DFT results

With DFT (PBEsol), we obtain for ordered Mg0.25Zn0.75S0.75Te0.25 (Pmn21) a volume of 22.0 Å³ per atom.
With rev-vdW-DF2, we obtain for BaCd3Te4 (P4/mmm) a volume of 33.2 Å³ per atom.
Calculations on ordered ZnS0.6Te0.4 (C2) (under uniaxial strain of +3% in the [010] direction) with Stillinger-Weber (force field) yield a lowest ω_opt(Γ) (< 0 if imaginary) of 103.9 cm^-1.
With rev-vdW-DF2, we obtain for Sc2SbSe (P4/mmm) a volume of 22.7 Å³ per atom.
With PET-MAD-S 1.6 (machine-learned potential), we obtain for YScInN3 (P3m1) a ΔH_f of -1.37 eV per atom.
With M05, we obtain for Cd2HgSSe2 (Cmc21) a calculated minimum direct band gap of 2.380 eV.
With TM, we obtain for ScZrNi2 (Fm-3m) a DOS near E_F (about ±0.2 eV) of 0.887 states/eV per atom and a mean magnitude of the group velocity on the Fermi surface of 3.892 10⁵ m/s.
Calculations on PdCoO2 delafossite with HSEsol+SOC yield a calculated energy gap of 0.00 eV. Measurements on PdCoO2 (R-3m) find a band gap of 0 eV (delafossite, metallic, no gap).
With SG4, we obtain for ordered CaS0.5Te0.5 (P4/mmm) (remark: without LO-TO splitting) a maximum zone-center phonon frequency (no LO-TO splitting) of 242 cm^-1.
With DFT (PBEsol), we obtain for FeB-type titanium monosilicide (+1% (001) biaxial strain, out-of-plane dimension fixed) an electron-phonon mass enhancement parameter λ of 0.118 and an electronic MFP λ_e (T = 300 K) of 15.08 nm.
With r2SCAN+D3(BJ), we obtain for Hf5InN4 (Pm) a v_L (polycrystal) of 5.086 km/s, a polycrystalline transverse sound velocity of 2.930 km/s and a Debye temperature from elastic constants of 401.9 K.
With r2SCAN meta-GGA, we obtain for ordered Mg0.125Zn0.875O (P3m1) a static dielectric constant κ of 8.5.
With HSE06 hybrid DFT, we obtain for LaRuSi3 (I4mm) a calculated energy gap of 0.00 eV. Experimentally, it has a band gap of 0 eV (a metal, no gap).
Calculations on CaCdPH (R-3m) (using the CaZnPH cell parameters) with r2SCAN meta-GGA (remark: without LO-TO splitting) yield a maximum zone-center phonon frequency (no LO-TO splitting) of 1260 cm^-1.
With HSE06 hybrid DFT, we obtain for ordered Sr2.5Ca0.5Ag2Zn (C2/m) (under 4 GPa pressure) a calculated energy gap of 0.00 eV.
With HSE06 hybrid DFT, we obtain for ScInS2 (R-3m) a calculated minimum direct band gap of 2.191 eV and a total energy with respect to the R3m structure of -6.32 meV atom⁻¹.
Calculations on ordered GeS0.5SeTe0.5 (P3m1) with rVV10 yield a DOS near E_F (about ±0.2 eV) of 0.455 states/eV per atom.
Calculations on AuTi2As3 (P-4m2) with r2SCAN meta-GGA yield a volume of 17.4 Å³ per atom.
With DFT (PBEsol), we obtain for MgScTi (I4mm) a bulk modulus of 63 GPa.
Calculations on potassium fluoroselenite (KSeO2F) (P21/m) with MN15 yield a calculated minimum direct band gap of 7.202 eV.
With AM05, we obtain for Ti2MnB2 (Cmmm) a DOS near E_F (about ±0.2 eV) of 0.491 states/eV per atom.
With HSE06 hybrid DFT, we obtain for WFe3 (Pm-3m) (remark: doubtful: the cell isn't fully relaxed) a ΔH_f of 0.65 eV per atom.
With DFT (PBEsol), we obtain for NbVCo2Sb2 (P-4m2) a lowest ω_opt(Γ) (< 0 if imaginary) of 97.67 cm^-1.
Calculations on W5Ag (Cmmm) (ε_biax = -1% in the (001) plane) with r2SCAN+D3(BJ)+SOC yield a volume of 15.8 Å³ per atom.
Calculations on ordered Mg0.5Cd0.5S0.5Se0.5 (Pmm2) (under 1.5 GPa pressure) with vdW-DF-cx yield a volume of 25.3 Å³ per atom.
With r2SCAN meta-GGA, we obtain for CdSnTe2 (R-3m) (using the MgSnTe2 cell parameters) a DOS near E_F (about ±0.2 eV) of 0.219 states/eV per atom, a mean magnitude of the group velocity on the Fermi surface of 5.858 10⁵ m/s, an orientationally averaged unscreened plasma frequency of 2.501 eV, a bare in-plane plasma frequency ω_p,ab of 2.466 eV, a Drude ħω_p (c-axis component) of 2.570 eV and a mean ρ_0 × λ over crystal directions of 49.55 10⁻¹⁶ Ω m².
With DFT-LDA, we obtain for Y3Ge2 (R-3m) a volume of 27.0 Å³ per atom.
With DFT (PBEsol), we obtain for ordered Rb0.5Na0.5LiTe (P4mm) (remark: doubtful) a lattice thermal conductivity κ_L along c at 300 K of 0.536 W/(m K).
With DFT (PBEsol), we obtain for WCu2 (I4/mmm) (using the TaCu2 cell parameters) a DOS near E_F (about ±0.2 eV) of 0.561 states/eV per atom and a mean magnitude of the group velocity on the Fermi surface of 5.376 10⁵ m/s.
Calculations on CrCuTe4 (P2/m) (ε_biax = +3% in the (100) plane) with HSE06 hybrid DFT yield a DOS near E_F (about ±0.2 eV) of 0.171 states/eV per atom, a spin polarisation near the Fermi level of 47.68 %, a highest spin magnetic moment among all atomic sites of 3.481 μB, a total energy per atom referenced to zero strain of 11.62 meV atom⁻¹ and a mean in-plane stress (negative in compression) of 2.193 GPa.
Calculations on B2Al4P3As3 (P3m1) with r2SCAN+D4 (remark: doubtful) yield a mean electronic dielectric constant ε_∞ of 8.857 and a polarization-averaged long-wavelength refractive index of 2.976.
With HSE06 hybrid DFT, we obtain for In4As2NP (Cm) a ΔH_f of -0.09 eV per atom.